DFT results

Within HISS, In5BAs4Sb2 (P3m1) is found to have a cell volume per atom of 28 Å^3/atom.
Within r2SCAN, ScPd4ZnGa2 (P4/mmm) (P4/mmm order with 100% unlike pairs) is found to have a cell volume per atom of 15 Å^3/atom.
Within PBEsol, Ga2Te3 (gallium(III) telluride) (I4_1md) is found to have a cell volume per atom of 34 Å^3/atom.
Within PBEsol, MnPd11 (Immm) (collinear AFM, moments changing sign from one (110) plane to the next) is found to have a cell volume per atom of 14 Å^3/atom.
Au2HgGeS4 (I-42m) was studied in PBEsol, where its cell volume per atom equals 23 Å^3/atom.
Fe6PtPdAg2 (P4mm) was studied in MACE-MPA-0 (machine-learned potential), where its cell volume per atom equals 14 Å^3/atom.
Within GAM, Hf5Al3 (I4/mcm) is found to have a cell volume per atom of 20 Å^3/atom.
C8H8N18O8 (P-1) (-1% isotropic strain within the (001) plane) was studied in r2SCAN+D4, where its cell volume per atom equals 10 Å^3/atom. Measurements on unstrained C8H8N18O8 (P-1) find a volume of 10.31 Å³/atom (85 K, diffraction).
anatase TiO2 (I41/amd) was studied in PBEsol, where its cell volume per atom equals 11 Å^3/atom. As measured, it has a volume of 11.17 Å³/atom (diffraction).
C5H7N11O6 (P-1) (at a pressure of 3 GPa) was studied in SCAN+rVV10, where its cell volume per atom equals 8 Å^3/atom. Measurements on C5H7N11O6 (P-1) at ambient pressure find a volume of 9.97 Å³/atom (150 K, diffraction).
Mg2Cd3S3Te2 (R3m) was studied in PET-OMAD-S (machine-learned potential), where its cell volume per atom equals 28 Å^3/atom.
Within MACE-MPA-0+D3(BJ) (machine-learned potential), InAl3Se4 (P6_3mc) is found to have a cell volume per atom of 26 Å^3/atom.
TaNb2Mn3 (P4/mmm) was studied in r2SCAN, where its cell volume per atom equals 14 Å^3/atom.
CrB3 (R-3m) was studied in r2SCAN, where its cell volume per atom equals 8 Å^3/atom.
Within GAM, Zn3AsCl3 (Pm) is found to have a cell volume per atom of 28 Å^3/atom.
UAl3 (uranium trialuminide) (Pm-3m) (ε_[001] = +1.5%, uniaxial) was studied in TM (remark: not the ground state), where its cell volume per atom equals 19 Å^3/atom. Experimentally, unstrained UAl3 (Pm-3m) has a volume of 19.23 Å³/atom (diffraction).